Calculated properties

L21 CrCo$_2$Ge; PBE; max. atomic moment 2.04 Bohr magnetons; saturation magnetization 0.99 T; Fermi-level spin polarization magnitude 100 %; energy gain of the FM state over the most stable alternative spin configuration 76 meV per magnetic atom
AlCoCu$_2$S$_4$ (space group P-4m2); r2SCAN; max. atomic moment 2.16 Bohr magnetons; saturation magnetization 0.00 T; Fermi-level spin polarization magnitude 0.0 %; energy gain of the FM state over the most stable alternative spin configuration -38 meV per magnetic atom
Tb2RuS4 (space group Pbam); r2SCAN (remark: 4f levels left out); calculated band gap 0.33 eV
Al$_3$Pt$_8$Lu$_3$ (space group Immm); a learned potential, which relaxed it where DFT didn't; average atomic volume at the MLIP-relaxed geometry 17.33 Å³ per atom; formation energy E$_f$ from a purely MLIP-based relaxation -0.965 eV atom⁻¹; energy above hull after MLIP-only relaxation 217 meV per atom
BeB4ON4 (space group R3m); r2SCAN; ρ 3.41 g cm⁻³; energy above the lowest-energy combination of other phases 114 meV per atom; energy of cohesion 6.64 eV atom⁻¹
Ga$_4$Zn$_4$Cd$_2$Sr$_3$Ge$_2$ (space group I4/mmm); r2SCAN; V/N 21.1 Å³ per atom
Bi$_3$La$_4$Ca$_2$ (space group I4/mmm); r2SCAN; net magnetic moment μ 0.00 μB per atom
Os$_2$RaO$_6$ (space group P-31m); r2SCAN; calculated E$_g$ (direct) 1.03 eV
AsCl3 (space group Pnma); r2SCAN+D4; V/N 28.4 Å³ per atom
YAl3C3 (space group P63/mmc); r2SCAN; K$_0$ 168 GPa
sodium wolframate (space group C2/c); PBE; V/N 13.8 Å³ per atom [lab value: Na2WO4 (Fd-3m): volume = 13.59 Å³/atom (298 K, diffraction)]
W$_2$Cs$_3$F$_9$ (space group R3m); r2SCAN+U; V/N 19.8 Å³ per atom